Within r2SCAN, BaZnS<sub>2</sub> (barium zinc sulfide) in P3<sub>1</sub>21, no. 152 is found to have a net spin moment of 0.00 μ_B/atom. VO(OH) in Pc, no. 7 was studied in r2SCAN+U+rVV10, where its net spin moment equals 0.00 μ_B/atom. Within r2SCAN, LiV<sub>2</sub>CrH<sub>6</sub> (lithium vanadium chromium hydride) in C2/m, no. 12 (without spin polarization) is found to have a formation enthalpy of -0.10 eV/atom. Sr<sub>2</sub>Fe<sub>2</sub>O<sub>5</sub> (strontium iron oxide) in Ima2, no. 46 was studied in r2SCAN+U, where its spin polarisation of the current along its most favourable direction equals 0.0 %, its maximum altermagnetic splitting ΔE<sub>max</sub> equals 0.00 eV, its average altermagnetic (AM) splitting of opposite-spin bands equals 0.000 eV and its altermagnetic (AM) stabilisation energy ΔE = min(E<sub>non</sub>-AM) − min(E<sub>AM</sub>) equals -31.6 meV per magnetic atom. Within r2SCAN, K<sub>4</sub>O(CO<sub>3</sub>) in C2/m, no. 12 is found to have a density ρ of 2.31 g cm⁻³, an energy above the lowest-energy combination of other phases of 28 meV atom⁻¹ and a cohesive energy of the solid of 4.12 eV/atom. Within r2SCAN, monoclinic B₂O₄Zn in P2₁/c is found to have a net spin moment of 0.00 μ_B/atom. MgAlSbSe in Pmn2<sub>1</sub>, no. 31 was studied in r2SCAN+rVV10, where its density ρ equals 3.77 g cm⁻³, its energy above the lowest-energy combination of other phases equals 69 meV atom⁻¹ and its cohesive energy of the solid equals 3.55 eV/atom. Within r2SCAN+rVV10, MgVO3 in Cmcm is found to have a bulk modulus of 122 GPa. Within r2SCAN+rVV10, PbBeF<sub>4</sub> (lead beryllium fluoride) in P4/n, no. 85 is found to have a formation enthalpy of -3.07 eV/atom. Within PBE, Mn<sub>2</sub>OS in P-4m2, no. 115 is found to have a maximum atomic magnetic moment μ<sub>max</sub> of 3.45 Bohr magnetons, a spontaneous magnetization of 0.00 T and a ferromagnetic stabilization energy relative to the lowest competing magnetic order of -452 meV per magnetic atom. Within r2SCAN+rVV10, Rb<sub>2</sub>Co<sub>3</sub>Se<sub>4</sub> (rubidium cobalt selenide) in Ibam, no. 72 is found to have a net spin moment of 0.00 μ_B/atom. Within HSE06, Na<sub>5</sub>AuSb<sub>2</sub> (sodium gold antimonide) in R-3m, no. 166 is found to have a theoretical energy gap of 0.68 eV. NaH<sub>4</sub>BO<sub>4</sub> in C2, no. 5 was studied in r2SCAN+rVV10, where its mean atomic volume equals 7.6 Å^3/atom. In experiments on NaH4BO4 (P21/c), the volume is 8.88 Å³/atom (diffraction). orthorhombic perovskite NdVO<sub>3</sub> (transition: Néel) was studied in r2SCAN+U fit to orders, Monte Carlo, where its Néel temperature T<sub>N</sub> from a fit to the energies of magnetic orderings equals 93 K. As measured, NdVO3 (Pnma) has a Néel temperature of 132 K (distorted perovskite, V sublattice, neutron diffraction). RbScTiO<sub>4</sub> (rubidium scandium titanium oxide) in P2<sub>1</sub>/m, no. 11 was studied in r2SCAN+rVV10, where its Debye-averaged speed of sound equals 3.14 km/s, its maximum sound velocity over all directions equals 8.19 km/s, its speed of the slowest acoustic mode in its slowest direction equals 1.45 km/s, its characteristic acoustic impedance of the polycrystalline material equals 22.4 MRayl and its Cahill minimum thermal conductivity κ<sub>min</sub> at 300 K equals 0.98 W m⁻¹ K⁻¹. Within HSE06, WF<sub>3</sub> (tungsten fluoride) in R-3c, no. 167 is found to have a theoretical direct band gap of 3.79 eV and a density ρ of 6.38 g cm⁻³.